With r2SCAN meta-GGA, we obtain for the (001) surface of MgCuZn in Imma a work function Φ of 4.06 eV. With r2SCAN+rVV10, we obtain for galena (PbS) in Fm-3m a mean atomic volume of 26.2 Å3/atom. When PbS (Fm-3m) is measured, the volume is 25.98 Å³/atom (200 K, diffraction). Calculations on iron at the vanadium position in alpha-Zn2V2O7 with r2SCAN, against HSE06's band edges yield a position of the defect's donor level below E_CBM of 2.72 eV, an acceptor ionisation energy (EA − EV) of 2.09 eV and an energy separation between the deepest defect level and the nearest band edge of 1.94 eV. Calculations on CdIn2SnP4 in I-42m with r2SCAN meta-GGA yield a net magnetization of 0.00 μB/atom. Calculations on Ta2MoSeS5 in Cm with r2SCAN+rVV10 yield a bulk elastic modulus of 53 GPa. With r2SCAN meta-GGA, we obtain for Zr3CAs in Cmcm a bulk elastic modulus of 158 GPa. Calculations on In2BiSb in I-42d with r2SCAN+rVV10 yield a shear modulus of elasticity of 19 GPa and an E-modulus of 51 GPa. With r2SCAN+rVV10, we obtain for Rb4OBr2 in I4/mmm a mean atomic volume of 35.4 Å3/atom. In experiments on Rb4OBr2 (I4/mmm), the volume is 36.52 Å³/atom (diffraction).